Simulation summary

1. barium silver phosphide BaAgP3 in P212121, (011) facet: r²SCAN (remark: perhaps lowered by a distortion) surface energy γ 0.57 J/m²
2. WSiC2 in P63/mmc: r²SCAN shear modulus 286 GPa, Young modulus 669 GPa
3. BaLaSbTe in P4/mmm: r²SCAN net magnetization 0.00 Bohr magnetons per atom
4. cubic scandia: r2SCAN0 (remark: without LO-TO splitting) top zone-centre optical mode 691 cm-1; vs expt.: highest zone-centre phonon 669 cm⁻¹ (powder, Raman)
5. GST124 in C2/m, carriers: holes, per-atom: 0.05: r²SCAN r2SCAN Tc for p-type doping of 0.05 holes per atom 0.8 K, r2SCAN superconducting transition temperature from anisotropic theory with 0.05 holes per atom 0.8 K, λ (r2SCAN, 0.05 holes/atom) 0.46, Allen–Dynes log-average phonon frequency (0.05 holes/atom, r2SCAN) 8.5 meV
6. cobalt gallium arsenide CoGaAs in F-43m: r²SCAN B0 135 GPa
7. sodium platinum aluminum oxide Na2PtAl3O6 in R-3m: r²SCAN B0 172 GPa
8. γ′-Cu3Al: r²SCAN mean atomic volume 12.0 A^3/atom
9. TiMn2 Laves phase: r²SCAN flat-surface absorptance averaged over the solar spectrum 42 %, luminous transmittance in daylight (10 nm film) 19 %, Q_LSP (−ε′/ε″) at 633 nm 0.00, R at 633 nm 57 %, mean interband contribution to Im ε between 800 and 2500 nm 41.6, spectrally averaged (700–1350 nm) volume-normalised absorption of a small nanosphere in water 3.4 μm² per μm³
10. radium barium cerium arsenide RaBaCe2As4 in Imma: r2SCAN+rVV10 B0 57 GPa
11. Zn3SeS2 in Cc: ensemble Monte Carlo (on r2SCAN's valleys corrected by HSE06) mean electron velocity over the first 50 nm of travel (E = 100 kV/cm) 2.52 10⁷ cm/s, electron drift velocity vd at E = 100 kV/cm 1.23 10⁷ cm/s
12. calcium cobalt manganese oxide CaCo2MnO6 in Cm: r²SCAN B0 126 GPa
13. cesium niobium tungsten oxide CsNbWO6 in Cc: r²SCAN hydrostatic piezoelectric strain constant 23.0 pC/N, largest shear component of the piezoelectric tensor dij 104.6 pC/N, maximum thickness-shear electromechanical coupling coefficient k² 44.0 %
14. lanthanum nickel silicide LaNiSi in I41md: r²SCAN B0 97 GPa
15. cesium rubidium vanadium telluride CsRb2VTe4 in Pnma: r2SCAN+rVV10 net magnetization 0.00 Bohr magnetons per atom
16. nickel ruthenium silicide NiRuSi4 in P4/mmm: r²SCAN mean atomic volume 13.9 A^3/atom
17. Pd6TeS8 in Fm-3m: r2SCAN+rVV10 formation energy per atom -0.27 eV atom⁻¹
18. Ba2WO5 in Pnma, temperature: 300: HSE lattice thermal conductivity along the most conductive direction at 300 K from the Boltzmann transport equation with HSE06 2.11 W m⁻¹ K⁻¹, HSE06-BTE average κ_lat at 300 K with no isotope scattering 1.34 W m⁻¹ K⁻¹, τ_4ph⁻¹/τ_tot⁻¹ for heat-carrying phonons at T = 300 K (HSE06, Boltzmann equation) 10.7 %, phonon mean free path at 50% cumulative lattice thermal conductivity at 300 K (BTE, HSE06) 2.8 nm, BTE-calculated a-axis lattice thermal conductivity κL at T = 300 K at the HSE06 level 0.99 W m⁻¹ K⁻¹, lattice contribution to the thermal conductivity along b at 300 K (Boltzmann transport, HSE06 hybrid functional) 2.11 W m⁻¹ K⁻¹
19. Cu-Zn-Al compound Cu6Zn6Al in I4/mmm: r²SCAN B0 131 GPa
20. cesium chloride Cs2Cl in I4/mmm: vdW-DF3-opt2 net magnetization 0.00 Bohr magnetons per atom
21. Ni-In-Ga compound Ni3In2Ga in P6/mmm: r²SCAN bulk resistivity at room temperature 7.5 μΩ-cm
22. K2Cu2SeS in P-6m2, start: HSE06: GW (G₀W₀@HSE06) calculated VBM–CBM gap 1.70 eV
23. Ba-Ag-Al compound BaAg7Al in Imm2, (001) facet: r²SCAN surface energy γ 0.66 J/m²
24. magnesium sesquicarbide in Pnnm: r2SCANh formation energy per atom 0.07 eV atom⁻¹; vs expt.: formation enthalpy 79.5 kJ/mol (298 K)
25. SnGeO4 in Cmmm: r2SCAN+rVV10 shear modulus 118 GPa, Young modulus 303 GPa
26. Li2BeGeS4 in I-4: HSE calculated direct band gap 4.21 eV, calculated band gap with SOC 3.88 eV
27. lanthanum aluminum nitride LaAlN2 in I-42d: HSE calculated direct band gap 3.43 eV, calculated band gap with SOC 3.19 eV, density 5.76 g cm⁻³, energy above the lowest-energy combination of other phases 179 meV/atom
28. silver tetrathiophosphate in I-42m, (001) facet: r²SCAN (remark: may be polar) surface energy γ 0.82 J/m²
29. Zn3AlPS3 in Amm2, (001) facet: r²SCAN (remark: may be polar) surface energy γ 0.91 J/m²
30. In2SiO5 in Pnnm: r²SCAN largest principal value of the r2SCAN BTE lattice thermal conductivity tensor at 300 K 7.40 W m⁻¹ K⁻¹
31. bismuth scandium selenide BiSc3Se6 in R-3: HSE net magnetization 0.00 Bohr magnetons per atom
32. bismuth scandium oxide Bi3ScO7 in C2221: r²SCAN formation energy per atom -1.68 eV atom⁻¹